Computed values

Formula	Symmetry	System	Theory	Remark	Result	expt.
alpha-lead dioxide	Pbcn	uniaxially strained by +0.5% along [100]	r2SCAN	-	volume 13.7 Å³/atom	unstrained PbO2 (Pbcn): volume = 13.49 Å³/atom (diffraction)
Na3Tl2InO6	C2/m	-	PBEsol	-	transverse speed of sound in a polycrystal 2.531 km/s; elastic Debye temperature 355.7 K	-
CdTl4P4S	R3m	-	PBE0	-	theoretical band gap 0.49 eV	-
Ti4ZnC2Sb	P-6m2	at the lattice parameters of Ti4AuC2Sb	PBEsol	-	resistivity at 300 K 33.0 μΩ cm	-
In2SiS	R-3m	-	PBEsol	-	volume 21.3 Å³/atom	-
Ag3PS2Te2	C2	-	PBEsol	doubtful	hole mass (harmonic mean over directions) 0.440 m_e	-
CrMo2Si	Ama2	-	BEEF-vdW	-	density of states within about 0.4 eV of the Fermi level 0.617 states/eV per atom; energy of mixing from Mo3Si and Cr3Si in the Pm-3n structure 47.44 meV/atom	-
NbVFe	Imma	-	PBEsol	without LO-TO splitting	highest zone-center phonon 384 cm-1	-
Sc4SnC2Sb	P-6m2	-	LDA	-	formation energy -0.81 eV/atom	-
Ag3Tl2BiO6	C2/m	-0.8% biaxial strain in the (100) plane	HSE06	-	theoretical band gap 2.10 eV	-
Fr2AsOClF4	I4mm	-	r2SCAN+D3(BJ)	-	electron effective mass 0.93 m_e	-
La4CSeS2	P2/m	at the lattice parameters of Y4CSeS2	HSE06	-	density of states within about 0.2 eV of the Fermi level 0.235 states/eV per atom	-
FeIn	Cmmm	-	optB88-vdW	-	magnetic moment 0.98 μB/atom	-
LiRhTe2	R-3m	-	PBEsol	-	lowest optical phonon at the zone centre (negative if imaginary) 124.2 cm⁻¹	-
IrPdO4	Cmmm	+0.75% biaxial strain parallel to (001)	BLYP	-	theoretical band gap 0.00 eV	-
WHfMoO6	P1	-	LDA	not the ground state	largest spin moment on one atom 0.001 μB	-